DFT results

| Crystal | Symmetry | Case | lab value | Functional | Remark | Result |
|---|---|---|---|---|---|---|
| rhombohedral cesium bismuth vanadium chloride (Cs4BiVCl12) | R-3m | - | - | MACE-MPA-0 (machine-learned potential) | - | cell volume per atom 36.1 Å^3/atom |
| rhombohedral Fe3PtNi3 intermetallic | R3m | (0001) plane strained biaxially by +2.4% | - | DFT-PBE | - | mean density of states in a window of roughly ±0.2 eV centred on EF 1.066 states/eV per atom; near-EF spin polarization -68.25 %; maximum site-projected spin moment 2.827 μ_B; half-trace of the in-plane stress tensor (compression negative) 6.566 GPa |
| monoclinic Hg3Bi2S2Cl8 | C2/m | (001) in-plane biaxial strain of -3%, no out-of-plane cell relaxation | unstrained Hg3Bi2S2Cl8 (C2/m): band gap 3.26 eV (optical measurement) | DFT (LDA) | - | calculated band gap 2.82 eV |
| orthorhombic cadmium indium gallium oxide (CdInGaO4) | Imma | - | - | DFT-PBE | doubtful | directionally averaged hole effective mass (harmonic mean) 1.445 m_e |
| hexagonal calcium titanium nitride (CaTiN2) | P-6m2 | in the unit cell of SrTiN2 | - | DFT-PBE | - | average nearest-neighbor distance 2.285 Å; average Ca-site bond length (5 nearest neighbors) 2.314 Å |
| Pb3ZrTi2O9 | Pmm2 | - | - | WC | - | cell volume per atom 13.2 Å^3/atom |
| monoclinic gallium aluminum nitride (Ga5AlN6) | Cm | (100) plane strained biaxially by +1.5% | - | DFT-PBE | - | me* 0.17 m_e |
| MgSiO3 | C2/m | +3% biaxial strain in the (001) plane | - | DFT-PBE | - | directionally averaged hole effective mass (harmonic mean) 2.901 m_e |
| trigonal NiCuAl intermetallic | P3m1 | - | - | DFT-PBEsol | - | mean density of states in a window of roughly ±0.2 eV centred on EF 0.535 states/eV per atom; mean Fermi velocity ⟨vF⟩ 4.863 10⁵ m/s |
| trigonal NiPtAl3 intermetallic | P3m1 | - | - | SevenNet-l3i5 (machine-learned potential) | - | cell volume per atom 15.0 Å^3/atom |
| D023 ZrAl3 | I4/mmm | under 15 GPa | ZrAl3 (I4/mmm) at ambient pressure: volume 17.28 Å³/atom (diffraction) | DFT-PBEsol | - | cell volume per atom 15.3 Å^3/atom |
| rhombohedral Cd2SSe | R3m | - | - | DFT (LDA) | without LO-TO splitting | maximum zone-center phonon frequency (no LO-TO splitting) 282 cm^-1 |
| orthorhombic zirconium titanium silicide (ZrTiSi4) | Amm2 | - | - | SevenNet-0 (machine-learned potential) | - | cell volume per atom 15.7 Å^3/atom |
| orthorhombic potassium chromium oxide (K2CrO4) | Cmcm | - | - | DFT-PBEsol | doubtful | me* 5.32 m_e |
| 3R-MoS2 | - | under 2 GPa | - | PBE+D3(BJ) | - | softest optical mode frequency at q = 0 (negative if unstable) 291.3 cm^-1 |
| orthorhombic GeHf2O6 | C222 | (100) plane strained biaxially by +0.5% | - | PET-OMat-S (machine-learned potential) | - | cell volume per atom 22.3 Å^3/atom |